Calculated properties

tetragonal ordered K0.5Cs0.5Cl0.5I0.5 [P4/mmm, tetragonal], under 0.5 GPa by PBEsol → a 5.071 Å, lattice constant c 6.786 Å, crystallographic density Dx 3.181 g/cm^3, average nearest-neighbor distance 3.393 Å, d_min(Cl–first shell) 3.393 Å, distance from Cl to its farthest first-shell neighbor 3.586 Å
orthorhombic P2Se5 [Fdd2, orthorhombic], (100) biaxial strain, ε = +2.4% by PBEsol → a 9.988 Å, b lattice parameter 23.00 Å, lattice constant c 7.049 Å, crystallographic density Dx 3.748 g/cm^3, average nearest-neighbor distance 2.169 Å, d_min(Se–first shell) 2.071 Å
trigonal ZrSnSe4 [P-3m1, trigonal] by PBE+D3(BJ) → a 3.782 Å, lattice constant c 24.11 Å, crystallographic density Dx 5.846 g/cm^3, average nearest-neighbor distance 2.702 Å, d_min(Se–first shell) 2.691 Å, distance from Se to its farthest first-shell neighbor 2.713 Å
trigonal Hf4ZrNbN6 [P3m1, trigonal], (0001) biaxial strain, ε = +3% by r²SCAN → a 3.280 Å, lattice constant c 15.26 Å, crystallographic density Dx 11.47 g/cm^3, average nearest-neighbor distance 2.261 Å, d_min(Nb–first shell) 2.287 Å, distance from Nb to its farthest first-shell neighbor 2.292 Å
orthorhombic ordered Ba0.5Sr0.5ZrO3 [Amm2, orthorhombic], (001) biaxial strain, ε = +1% by PBEsol → a 8.401 Å, b lattice parameter 5.942 Å, lattice constant c 5.853 Å, crystallographic density Dx 5.721 g/cm^3, average nearest-neighbor distance 2.223 Å, d_min(Zr–first shell) 2.068 Å
trigonal Ga5AlP4As2 [P3m1, trigonal], uniaxially strained by -1.6% along [11-20] by PBE → a 3.946 Å, lattice constant c 19.67 Å, crystallographic density Dx 4.107 g/cm^3, average nearest-neighbor distance 2.367 Å, d_min(Al–first shell) 2.408 Å, distance from Al to its farthest first-shell neighbor 2.533 Å
orthorhombic ZrTa2Si6 [C222, orthorhombic] by r²SCAN → a 4.869 Å, b lattice parameter 8.363 Å, lattice constant c 6.661 Å, crystallographic density Dx 7.612 g/cm^3, average nearest-neighbor distance 2.588 Å, d_min(Zr–first shell) 2.672 Å
Cs3Bi2 [C2/c] by PBEsol → a 9.912 Å, b lattice parameter 10.35 Å, lattice constant c 10.01 Å, crystallographic density Dx 5.467 g/cm^3, average nearest-neighbor distance 3.500 Å, β angle of the conventional unit cell 104.8 ° [measured: a = 10.078, b = 10.321, c = 10.145 Å (on the paper's own axes)]
trigonal ordered MoS1.5Te0.5 [P3m1, trigonal], uniaxially strained by +3% along [0001] by PBE+D3(BJ) → a 3.228 Å, lattice constant c 25.62 Å, crystallographic density Dx 5.970 g/cm^3, average nearest-neighbor distance 2.460 Å, d_min(Mo–first shell) 2.397 Å, distance from Mo to its farthest first-shell neighbor 2.708 Å
GeSi3 [P-4m2], -4.5% biaxial strain in the (001) plane by PBEsol → a 3.713 Å, lattice constant c 5.693 Å, crystallographic density Dx 3.318 g/cm^3, average nearest-neighbor distance 2.330 Å, d_min(Si–first shell) 2.320 Å, distance from Si to its farthest first-shell neighbor 2.359 Å
monoclinic ordered Ge0.125Si0.875 [Cm, monoclinic], under 2 GPa by PBEsol → a 12.71 Å, b lattice parameter 3.836 Å, lattice constant c 6.637 Å, crystallographic density Dx 2.806 g/cm^3, average nearest-neighbor distance 2.339 Å, d_min(Si–first shell) 2.328 Å
rhombohedral Sr5Al9 [R-3m, rhombohedral], (0001) biaxial strain, ε = -2% by PBE → a 5.749 Å, lattice constant c 36.07 Å, crystallographic density Dx 3.286 g/cm^3, average nearest-neighbor distance 2.976 Å, d_min(Al–first shell) 2.715 Å, distance from Al to its farthest first-shell neighbor 3.411 Å [measured: unstrained Sr5Al9 (R-3m): a = 5.881, c = 35.71 Å (diffraction)]